Task: estimate the the Bethe-Salpeter equation (on r²SCAN's bands) result for tetragonal AlCuBr4 in P-42c.
Answer: total oscillator strength of the lowest bright exciton 0.59 per nm³, singlet–triplet exchange splitting of the lowest exciton 314.5 meV, oscillator strength of the first bright exciton along its strongest polarization direction 1.8 per nm³, BSE-calculated electron–hole binding energy of the lowest-lying spin-singlet exciton 0.643 eV and energy of the first bright exciton relative to the lowest singlet exciton 0.000 meV

Task: estimate the r²SCAN+rVV10 result for LiI2 in P42/mnm.
Answer: E_f -0.8 eV atom⁻¹

Q: What does r²SCAN+rVV10 give for orthorhombic TcSb in Pnma?
A: The E_f is 0.1 eV atom⁻¹.

Q: What does DFT-r2SCAN give for HgSi2O4 in F-43m?
A: The E_f is -2.4 eV atom⁻¹.

Task: estimate the r²SCAN+rVV10 with independent particles and r²SCAN+rVV10's gap, where absorption reaches 1 per μm result for CsRb2OBr in P4/mmm.
Answer: photon energy at which the absorption coefficient reaches 1 μm⁻¹ 2.76 eV

Task: estimate the Boltzmann equation in r²SCAN result for orthorhombic TiBe2O4 in P21212 (temperature: 300).
Answer: average lattice thermal conductivity at 300 K (r2SCAN) 12.5 W/m·K

Q: What does phonons alone in r²SCAN, at 300 K give for orthorhombic Ga3PdBa in Cmcm?
A: The electron MFP at 300 K from r²SCAN is 8.6 nm.

Task: estimate the DFT-HSE06 result for tetragonal SnAl2ZnAs4 in I-4.
Answer: theoretical direct gap Eg^dir 1.50 eV

Q: What does r²SCAN+rVV10 give for triclinic Zn5SbTe3Br in P1?
A: The total magnetic moment per atom is 0.0 μ_B/atom.

Task: estimate the r²SCAN+rVV10 result for rhombohedral TiHgO3 in R-3c.
Answer: total magnetic moment per atom 0.0 μ_B/atom

Task: estimate the DFT-r2SCAN result for trigonal Tl2O in P-3m1.
Answer: cell volume per atom 24 Å3/atom
When Tl2O (R-3m) is measured, the volume is 22.51 Å³/atom (diffraction).

Q: What does DFT-r2SCAN give for delafossite CoCuO2 in R-3m?
A: The electronic part of the relative permittivity (εel) is 10.44, the lowest optical phonon frequency at Γ is 145 cm^-1, the highest zone-centre phonon wavenumber with the longitudinal-optical (LO) correction is 743 cm^-1 and the average polar-mode frequency ⟨ω⟩ is 452 cm^-1.

Q: What does r²SCANh give for LiCaFeAs2 in P2/m?
A: The r²SCANh bandgap Eg is 1.16 eV and the difference between the direct and fundamental band gaps (r2SCANh) is 0.04 eV.

Q: What does r²SCAN+rVV10 give for LiVMo3O12 in R3?
A: The cell volume per atom is 12 Å3/atom.

Q: What does r²SCAN+U give for rhombohedral MoCrF6 in R-3?
A: The E_f is -2.9 eV atom⁻¹.

Task: estimate the DFT-r2SCAN result for tetragonal CrInF4 in P4/mmm.
Answer: electron DOS mass 2.86 m_0, lightest principal electron mass 0.75 m_0, vertical energy gap from the conduction band edge to the next band up 0.75 eV, hole density-of-states effective mass 5.04 m_0, effective hole mass mh* along the direction of smallest mass 2.65 m_0 and largest principal effective mass of holes 4.09 m_0